Calculated properties

Al4 Co2 Ir1 Ni1 (Pmmm) (-2.25% biaxial strain in the (001) plane) was studied in GGA-PBEsol, where its unit-cell edge length a equals 2.826 angstrom, its b lattice parameter equals 5.619 angstrom, its unit-cell edge length c equals 5.999 angstrom, its crystal density equals 8.309 g cm⁻³, its average nearest-neighbour interatomic distance equals 2.464 angstrom and its shortest Co–X distance (X in the first shell) equals 2.434 angstrom.

Within MS2, As1 Bi1 Ga1 In1 (Pmm2) (remark: doubtful: it includes the strain energy of another functional's geometry) is found to have a formation energy of -0.05 eV/atom.

Within GGA-PBEsol, BST50 (R3m) is found to have a formation energy of -3.24 eV/atom.

Within GGA-PBE, ordered Hf0.75Zr0.25O2 (P-4m2) is found to have an effective mass of electrons of 1.05 m₀.

Within GGA-PBE, lithium chloride (P6_3mc) is found to have a volume of 21.0 Å³/atom. As measured, LiCl (Fm-3m) has a volume of 17.00 Å³/atom (diffraction).

Within CHGNet 0.3.0 (machine-learned potential), WSiC2 (P63mc) (+3% uniaxial strain along [11-20]) is found to have a volume of 11.6 Å³/atom.

phosgenite-type Pb2CO3Br2 (at 2.5 GPa) was studied in r2SCAN meta-GGA, where its volume equals 19.0 Å³/atom. Experimentally, Pb2CO3Br2 (P4/mbm) at ambient pressure has a volume of 19.67 Å³/atom (diffraction).

MgCu4S5 (I-4) was studied in r2SCAN meta-GGA, where its crystal density equals 3.990 g cm⁻³, its average nearest-neighbour interatomic distance equals 2.256 angstrom, its unit-cell edge length a equals 8.364 angstrom, its unit-cell edge length c equals 5.221 angstrom and its average distance from the Cu site to its 4 nearest neighbors equals 2.245 angstrom.

Within GLLB-SC, Se1 Te1 W1 (P-6m2) (+3% biaxial strain in the (0001) plane, other dimensions held) is found to have an effective mass of electrons of 0.42 m₀.

Within GGA-PBEsol, Ge1 Pt1 Zr1 (F-43m) is found to have a volume of 19.2 Å³/atom. Measurements on Ge1 Pt1 Zr1 (Pnma) find a volume of 16.91 Å³/atom (295 K, diffraction).

I1 La1 S4 Sc2 (P4/mmm) (-3% uniaxial strain along [100]) was studied in DFT-LDA, where its volume equals 28.9 Å³/atom.

As4 Au3 La3 (I-43d) was studied in GGA-PBEsol, where its volume equals 22.9 Å³/atom.

alpha-SnO (P4/nmm) (+1.2% biaxial strain in the (001) plane) was studied in PBE+D3(BJ), where its volume equals 17.8 Å³/atom. In the lab, unstrained SnO (P4/nmm) shows a volume of 17.48 Å³/atom (diffraction).

Ni6 Pr1 Si2 Sn4 (P6/mmm) was studied in GGA-PBE, where its unit-cell edge length a equals 5.299 angstrom and its unit-cell edge length c equals 8.533 angstrom.

Al2 O6 Pb1 Ti1 (P-3m1) was studied in GGA-PBE, where its formation energy equals -2.36 eV/atom.

Within mBJ, CaInAlO4 (R3m) is found to have a theoretical energy gap of 4.19 eV.

Ba1 O6 Sr1 Ti1 Zr1 (F-43m) (-2.4% biaxial strain in the (001) plane) was studied in CHGNet 0.3.0 (machine-learned potential), where its strain-induced change in total energy equals 15.44 meV atom⁻¹ and its average in-plane stress (tensile positive) equals -7.909 GPa.

Fe3 Li4 Ni1 O8 (R-3m) (-2.4% biaxial strain in the (0001) plane) was studied in GGA-PBEsol, where its unit-cell edge length a equals 5.503 angstrom, its unit-cell edge length c equals 14.32 angstrom, its crystal density equals 5.069 g cm⁻³, its average nearest-neighbour interatomic distance equals 1.947 angstrom, its shortest Ni–X distance (X in the first shell) equals 1.963 angstrom and its distance from nickel to the furthest atom in its first coordination sphere equals 1.963 angstrom.

Within GGA-PBEsol, Ca3GeS (Pm-3m) is found to have a volume of 27.9 Å³/atom.

Cd1 Cl1 Ge1 P1 (P3m1) was studied in rev-vdW-DF2, where its volume equals 22.1 Å³/atom.

Within PET-OMAD-S (machine-learned potential), Mg2YCAs (P4mm) is found to have a C44 of 58.12 GPa, a Poisson's ratio (Voigt–Reuss–Hill average) of 0.217, a longitudinal sound velocity vl (polycrystalline) of 5.936 km s⁻¹, a transverse wave speed cT in a polycrystalline solid of 3.570 km s⁻¹ and a Debye characteristic temperature from elastic data of 447.5 K.

Si2 Ta1 Zr1 (R-3m) was studied in revPBE (remark: doubtful: it includes the strain energy of another functional's geometry), where its formation energy equals -0.39 eV/atom.

Within GGA-PBE, La2 O9 Sc3 Y1 (P-3m1) is found to have an effective mass of electrons of 0.72 m₀.

Al2 La3 O9 Ti1 (Cmmm) (-0.8% biaxial strain in the (001) plane) was studied in SevenNet-0 (machine-learned potential), where its strain-induced change in total energy equals 1.268 meV atom⁻¹ and its average in-plane stress (tensile positive) equals -2.220 GPa.